First-principles data

Pb5SnS5Se (space group P3m1), +3.6% biaxial strain in the (0001) plane | DFT-r2SCAN | lattice parameter a: 4.380 Å | unit-cell parameter c: 19.95 Å | mass per unit volume: 6.981 g/cm^3 | mean distance to the closest neighbouring atom: 3.012 Å | smallest first-neighbour distance of selenium: 3.037 Å | longest Se bond length in the first coordination shell: 3.106 Å
TiSnPtS6 (space group P3m1) | r²SCAN+D3(BJ) | lattice parameter a: 3.542 Å | unit-cell parameter c: 16.90 Å | mass per unit volume: 5.010 g/cm^3 | mean distance to the closest neighbouring atom: 2.458 Å | smallest first-neighbour distance of sulfur: 2.386 Å | longest S bond length in the first coordination shell: 2.538 Å
Ca3 O6 W1 (space group C2/m), +1.5% uniaxial strain along [100] | DFT-r2SCAN | lattice parameter a: 9.862 Å | b-axis length: 5.707 Å | unit-cell parameter c: 5.673 Å | mass per unit volume: 5.037 g/cm^3 | mean distance to the closest neighbouring atom: 2.037 Å | smallest first-neighbour distance of oxygen: 1.925 Å
CaSnF6 (space group Fm-3m), at 4 GPa | DFT-r2SCAN | lattice parameter a: 8.272 Å | mass per unit volume: 3.201 g/cm^3 | mean distance to the closest neighbouring atom: 1.980 Å | ⟨dNN⟩ (Sn site, 6-fold coordination): 1.950 Å
Al4CN2O (space group I-42m) | DFT-r2SCAN | lattice parameter a: 4.387 Å | unit-cell parameter c: 8.954 Å | mass per unit volume: 3.159 g/cm^3 | mean distance to the closest neighbouring atom: 1.906 Å | smallest first-neighbour distance of oxygen: 1.956 Å | longest O bond length in the first coordination shell: 1.956 Å
Pb1 Se2 Sn1 (space group P4/nmm) | DFT-r2SCAN | lattice parameter a: 4.310 Å | unit-cell parameter c: 12.27 Å | mass per unit volume: 7.047 g/cm^3 | mean distance to the closest neighbouring atom: 2.961 Å
BeZn3S2Se2 (space group Cmm2), -1% biaxial strain in the (001) plane | DFT-r2SCAN | lattice parameter a: 7.539 Å | b-axis length: 7.583 Å | unit-cell parameter c: 5.456 Å | mass per unit volume: 4.549 g/cm^3 | mean distance to the closest neighbouring atom: 2.247 Å | smallest first-neighbour distance of beryllium: 2.149 Å
Y2ZrScP2 (space group Immm), +0.8% biaxial strain in the (001) plane | DFT-r2SCAN | lattice parameter a: 4.052 Å | b-axis length: 4.076 Å | unit-cell parameter c: 15.32 Å | mass per unit volume: 4.935 g/cm^3 | mean distance to the closest neighbouring atom: 2.876 Å | smallest first-neighbour distance of scandium: 2.840 Å
anatase TiO2 (space group I41/amd) | DFT-r2SCAN | lattice parameter a: 3.778 Å | unit-cell parameter c: 9.584 Å | mass per unit volume: 3.878 g/cm^3 | mean distance to the closest neighbouring atom: 1.933 Å | smallest first-neighbour distance of oxygen: 1.933 Å | longest O bond length in the first coordination shell: 1.986 Å; vs lab value: a = 3.787, c = 9.547 Å (powder X-ray diffraction), density = 3.79 g/cm³ (anatase, single crystal)
As4 Be1 Ge2 Zn1 (space group I-4) | DFT-HSE06 | lattice parameter a: 5.539 Å | unit-cell parameter c: 11.06 Å | mass per unit volume: 5.083 g/cm^3 | mean distance to the closest neighbouring atom: 2.337 Å | smallest first-neighbour distance of arsenic: 2.275 Å | longest As bond length in the first coordination shell: 2.451 Å
Ge1 Sn1 (space group Cm) | DFT-PBEsol | lattice parameter a: 16.04 Å | b-axis length: 4.317 Å | unit-cell parameter c: 7.454 Å | mass per unit volume: 5.555 g/cm^3 | mean distance to the closest neighbouring atom: 2.609 Å | lattice parameter β (conventional cell): 117.6 degrees
Ag4 Hf1 Mg1 (space group Cmmm), at 1.5 GPa | DFT-r2SCAN | lattice parameter a: 4.880 Å | b-axis length: 8.880 Å | unit-cell parameter c: 4.906 Å | mass per unit volume: 9.909 g/cm^3 | mean distance to the closest neighbouring atom: 2.852 Å | smallest first-neighbour distance of hafnium: 2.853 Å
Al2 Ba1 Mg1 Zn2 (space group P-3m1) | DFT-r2SCAN | lattice parameter a: 4.464 Å | unit-cell parameter c: 7.950 Å | mass per unit volume: 4.192 g/cm^3 | mean distance to the closest neighbouring atom: 2.807 Å
Ag1 Cs1 Mg1 S2 (space group Cmme), +3% biaxial strain in the (010) plane | DFT-HSE06 | lattice parameter a: 6.477 Å | b-axis length: 14.13 Å | unit-cell parameter c: 6.450 Å | mass per unit volume: 3.704 g/cm^3 | mean distance to the closest neighbouring atom: 2.652 Å | smallest first-neighbour distance of sulfur: 2.384 Å
Al3 Pd2 Pt1 Zr3 (space group P-62m) | DFT-r2SCAN | lattice parameter a: 6.865 Å | unit-cell parameter c: 3.912 Å | mass per unit volume: 7.931 g/cm^3 | mean distance to the closest neighbouring atom: 2.679 Å
O6 P2 Ra1 (space group P-31m) | DFT-r2SCAN | lattice parameter a: 4.577 Å | unit-cell parameter c: 6.054 Å | mass per unit volume: 5.806 g/cm^3 | mean distance to the closest neighbouring atom: 1.825 Å